r²SCAN run on CaBi2 (Cmcm) finished: a-axis length = 4.777 Å, unit-cell parameter b = 17.32 Å, lattice constant c = 4.530 Å, theoretical density = 8.118 g/cm^3, average nearest-neighbor distance ⟨dNN⟩ = 3.271 Å [experimental value: a = 4.721, c = 4.619 Å (ZrSi2-type orthorhombic, 273 K, Cmcm setting, powder X-ray diffraction, on the paper's own axes)]
PBEsol run on Ni3Te2 (P2_1/m) finished: a-axis length = 6.002 Å, unit-cell parameter b = 3.740 Å, lattice constant c = 7.416 Å, theoretical density = 8.608 g/cm^3, average nearest-neighbor distance ⟨dNN⟩ = 2.503 Å, interaxial angle β in the conventional cell = 91.82 degrees [experimental value: a = 7.538, b = 3.793, c = 6.088 Å (database entry of the structure in J. Alloys Compd. 376, on the paper's own axes)]
PBEsol run on BaCuSnO4 (I4mm) finished: a-axis length = 3.820 Å, lattice constant c = 12.97 Å, theoretical density = 6.734 g/cm^3, average nearest-neighbor distance ⟨dNN⟩ = 2.103 Å
r²SCAN run on Ta2W3Ge2Si8 (Fmm2), +3% (001) biaxial strain finished: a-axis length = 4.747 Å, unit-cell parameter b = 23.73 Å, lattice constant c = 7.914 Å, theoretical density = 9.563 g/cm^3, average nearest-neighbor distance ⟨dNN⟩ = 2.616 Å, shortest center-to-vertex distance in the Ta coordination polyhedron = 2.654 Å
PBE run on Co2ZrSi6 (P-3m1), -2% (11-20) biaxial strain finished: a-axis length = 3.651 Å, lattice constant c = 11.02 Å, theoretical density = 4.837 g/cm^3, average nearest-neighbor distance ⟨dNN⟩ = 2.311 Å, shortest center-to-vertex distance in the Zr coordination polyhedron = 2.707 Å, longest Zr bond length in the first coordination shell = 2.985 Å
r2SCAN+rVV10 run on ordered MoS0.75Te1.25 (Cm), uniaxial strain ε = -1.2% along [010] finished: a-axis length = 28.31 Å, unit-cell parameter b = 3.358 Å, lattice constant c = 5.885 Å, theoretical density = 6.747 g/cm^3, average nearest-neighbor distance ⟨dNN⟩ = 2.532 Å, shortest center-to-vertex distance in the Te coordination polyhedron = 2.695 Å
r2SCAN+D3(BJ) run on ordered WS0.5Se1.5 (P3m1), uniaxial strain ε = -0.75% along [1-100] finished: a-axis length = 3.246 Å, lattice constant c = 12.92 Å, theoretical density = 8.923 g/cm^3, average nearest-neighbor distance ⟨dNN⟩ = 2.483 Å, shortest center-to-vertex distance in the W coordination polyhedron = 2.412 Å, longest W bond length in the first coordination shell = 2.529 Å
PBE+D3(BJ) run on MgSn3O4 (Pmm2), under an applied pressure of 4.5 GPa finished: a-axis length = 3.728 Å, unit-cell parameter b = 7.645 Å, lattice constant c = 4.355 Å, theoretical density = 5.946 g/cm^3, average nearest-neighbor distance ⟨dNN⟩ = 2.096 Å, mean distance between the magnesium site and the 4 closest atoms = 1.992 Å
PBEsol run on MnZnO2 (P3m1), spins alternating (0001) planes finished: a-axis length = 3.294 Å, lattice constant c = 5.312 Å, theoretical density = 5.066 g/cm^3, average nearest-neighbor distance ⟨dNN⟩ = 1.997 Å
PBE run on LaLuAl2O6 (I-42m), uniaxial strain ε = +3.6% along [001] finished: a-axis length = 5.232 Å, lattice constant c = 7.835 Å, theoretical density = 7.183 g/cm^3, average nearest-neighbor distance ⟨dNN⟩ = 2.019 Å, shortest center-to-vertex distance in the Al coordination polyhedron = 1.904 Å, longest Al bond length in the first coordination shell = 1.959 Å
PBEsol run on ordered Sn0.25Si0.25Ge0.5 (R3m) finished: a-axis length = 4.117 Å, lattice constant c = 40.49 Å, theoretical density = 4.895 g/cm^3, average nearest-neighbor distance ⟨dNN⟩ = 2.476 Å, shortest center-to-vertex distance in the Si coordination polyhedron = 2.389 Å, longest Si bond length in the first coordination shell = 2.486 Å
LDA run on rock-salt nickel oxide (remark: doubtful) finished: a-axis length = 4.048 Å, theoretical density = 7.477 g/cm^3, average nearest-neighbor distance ⟨dNN⟩ = 2.024 Å [experimental value: a = 4.168 Å (298 K), density 6.69 g/cm³ (293 K)]
r²SCAN run on TaNb2W4Al (P4/mmm), +3.6% (110) biaxial strain finished: a-axis length = 4.568 Å, lattice constant c = 6.582 Å, theoretical density = 13.69 g/cm^3, average nearest-neighbor distance ⟨dNN⟩ = 2.802 Å, shortest center-to-vertex distance in the Al coordination polyhedron = 2.842 Å, longest Al bond length in the first coordination shell = 2.842 Å
r²SCAN run on AgInW2O8 (silver indium tungstate) (P2/c), -2.4% (001) biaxial strain finished: a-axis length = 10.02 Å, unit-cell parameter b = 5.704 Å, lattice constant c = 5.161 Å, theoretical density = 8.094 g/cm^3, average nearest-neighbor distance ⟨dNN⟩ = 1.903 Å, shortest center-to-vertex distance in the W coordination polyhedron = 1.743 Å [experimental value: AgInW2O8 (P2/c): a = 10.44, b = 5.87, c = 5.07 Å (crystal structure determination, on the paper's own axes)]
PBEsol run on cubic sodium niobate finished: a-axis length = 3.942 Å, theoretical density = 4.441 g/cm^3, average nearest-neighbor distance ⟨dNN⟩ = 2.135 Å, smallest separation between any niobium atom and another atom = 1.971 Å [experimental value: a = 3.91 Å (cubic, powder, HR-TEM); NaNbO3 (lueshite, Pbcm): density 4.44 g/cm³]
PBEsol run on ScZrTaV (Pmm2) finished: a-axis length = 3.358 Å, unit-cell parameter b = 4.469 Å, lattice constant c = 4.926 Å, theoretical density = 8.268 g/cm^3, average nearest-neighbor distance ⟨dNN⟩ = 2.837 Å